When Pb₂CaB₆O₁₂ (No. 148) is calculated with r²SCAN+rVV10, the cell parameter a is 7.055 Å, the lattice parameter c is 16.98 Å, the crystallographic density Dx is 4.842 g/cm3, the mean nearest-neighbor separation is 1.511 Å, the d_min(B–first shell) is 1.331 Å and the maximum first-shell bond length around boron is 1.400 Å.
We ran DFT-r2SCAN on FeCo2PdN (P4/mmm) and found that its cell parameter a is 3.769 Å, its lattice parameter c is 3.897 Å, its crystallographic density Dx is 8.825 g/cm3 and its mean nearest-neighbor separation is 2.053 Å.
We ran r²SCAN+D3(BJ) on C₁₂H₁₂CrO₆ (No. 146) and found that its cell parameter a is 12.35 Å, its crystallographic density Dx is 1.690 g/cm3, its mean nearest-neighbor separation is 1.136 Å, its d_min(H–first shell) is 0.985 Å and its maximum first-shell bond length around hydrogen is 1.094 Å. Experimentally, it has a = 12.698, c = 6.858 Å (293 K, diffraction).
When Nb₂SbO₇F (No. 65) (-3% equibiaxial strain in (001)) is calculated with DFT-HSE06, the cell parameter a is 6.230 Å, the lattice parameter b is 10.38 Å, the lattice parameter c is 3.819 Å, the crystallographic density Dx is 5.900 g/cm3, the mean nearest-neighbor separation is 1.930 Å and the d_min(F–first shell) is 2.027 Å.
When Cr₃CP (No. 63) is calculated with DFT-PBEsol, the cell parameter a is 2.867 Å, the lattice parameter b is 9.830 Å, the lattice parameter c is 7.254 Å, the crystallographic density Dx is 6.465 g/cm3 and the mean nearest-neighbor separation is 2.002 Å. Measurements on it find a = 3.051, b = 9.702, c = 7.295 Å (on the paper's own axes).
When Sn₂NiF₆ (No. 147) (nonmagnetic calculation) is calculated with r²SCAN+rVV10, the cell parameter a is 5.782 Å, the lattice parameter c is 4.307 Å, the crystallographic density Dx is 5.461 g/cm3 and the mean nearest-neighbor separation is 2.070 Å.
When Au5Zn (P-62m) is calculated with DFT-r2SCAN, the cell parameter a is 4.981 Å, the lattice parameter c is 4.755 Å, the crystallographic density Dx is 17.07 g/cm3 and the mean nearest-neighbor separation is 2.848 Å.
We ran DFT-PBEsol on Sm₂CrMoO₈ (No. 119) (uniaxially strained by +3% along [001]) and found that its cell parameter a is 7.311 Å, its lattice parameter c is 6.666 Å, its crystallographic density Dx is 5.374 g/cm3, its mean nearest-neighbor separation is 1.843 Å, its d_min(Cr–first shell) is 1.699 Å and its maximum first-shell bond length around chromium is 1.699 Å.